| compound | space group | system | measured | method | remark | volume [Å³/atom] |
|---|---|---|---|---|---|---|
| orthorhombic Ge3Pd4Pt2 | Amm2 | - | - | PET-OMat-S (machine-learned potential) | - | 15.7 |
| anticotunnite lithium oxide | - | under biaxial strain of -1.2% in the (001) plane | unstrained Li2O (Fm-3m): volume 8.18 Å³/atom (diffraction) | GGA-PBEsol | - | 7.5 |
| In3GaP4 | P3m1 | - | - | r²SCAN | - | 24.4 |
| ZrSHCl | R3m | - | - | r2SCAN+D3(BJ) | - | 16.9 |
| tetragonal SiSe2 (silicon diselenide) | I-42d | - | SiSe2 (Ibam): volume 28.28 Å³/atom (diffraction) | PBEsol+D3(BJ) | - | 23.5 |
| tetragonal GeS (germanium monosulfide) | P4/nmm | - | GeS (Pnma): volume 20.54 Å³/atom (diffraction) | r2SCAN+rVV10 | - | 20.7 |
| Ca2Fe3CoSi2P2 | C2 | - | - | MACE-MPA-0 (machine-learned potential) | - | 14.8 |
| rhombohedral CaO2V | R-3m | - | - | HSEsol | not the ground state | 11.3 |
| orthorhombic Al4CuPdY2 | Amm2 | - | - | N12 | - | 18.2 |
| orthorhombic HgMg3S2Se2 | Pmm2 | - | - | r²SCAN | - | 25.2 |
| ScPt2Zn | I4/mmm | -1.5% uniaxial strain along [100] | - | SCAN+rVV10 | - | 15.1 |
| monoclinic BiK2Se4Y | P2/m | - | - | PET-OMat-S (machine-learned potential) | - | 30.5 |
| tetragonal AsBiGa2 | I-42d | - | - | HSE | - | 27.1 |
| tetragonal NbRuSi | I4mm | - | - | GGA-PBEsol | - | 14.2 |
| monoclinic Ag2B2SeTe3 | C2 | under biaxial strain of -1.5% in the (001) plane | - | r²SCAN | - | 22.5 |
| SrBiF5 | C2/c | - | - | r²SCAN | - | 14.4 |
| V2Se3 | R-3c | - | - | PET-OMat-S (machine-learned potential) | not the ground state | 19.4 |
| cubic CoNbSi | F-43m | - | - | GGA-PBEsol | - | 14.4 |
| Li2ZrP2 | P-3m1 | - | - | OFR2 | - | 16.7 |
| triclinic S3SeSn2 | P-1 | under biaxial strain of +1.6% in the (100) plane | - | r2SCAN+D3(BJ)-ATM | - | 24.9 |
| hexagonal Ge2Pt3Sn | P6/mmm | - | - | r2SCAN+rVV10 | - | 18.7 |
| trigonal AlAs6In5 | P-31m | - | - | MS1 | - | 22.4 |
| triclinic FeIrNiV | P-1 | - | - | GGA-PBEsol | doubtful | 11.9 |
| VRh3 | Pm-3m | +2.4% uniaxial strain along [001] | unstrained VRh3 (Pm-3m): volume 13.66 Å³/atom (diffraction) | PET-MAD-S 1.6 (machine-learned potential) | - | 13.6 |
| tetragonal Au2Cu2InSn | I4mm | - | - | vdW-DF2 | - | 21.3 |
| orthorhombic CaCuLaPd | Amm2 | - | - | r²SCAN | - | 24.5 |
| orthorhombic Ca2SnO4 (calcium orthostannate) | Pbam | under 12 GPa | Ca2SnO4 (Pbam) at ambient pressure: volume 13.02 Å³/atom (diffraction) | r²SCAN | - | 12.1 |
| hexagonal AlCa3 | P-6m2 | - | - | LDA | - | 32.5 |
| MgIn3 | Pm-3m | - | - | mBEEF | - | 24.2 |
| monoclinic Ag4Au2NbS5Se3Ta | Pm | - | - | r2SCAN+SOC | - | 27.8 |
| triclinic Sc2Se5Sn | P-1 | - | - | PET-OMAD-S+D3(BJ) (machine-learned potential) | - | 23.9 |
| orthorhombic S2Se3Sn5 | Immm | - | - | GGA-PBEsol | - | 25.2 |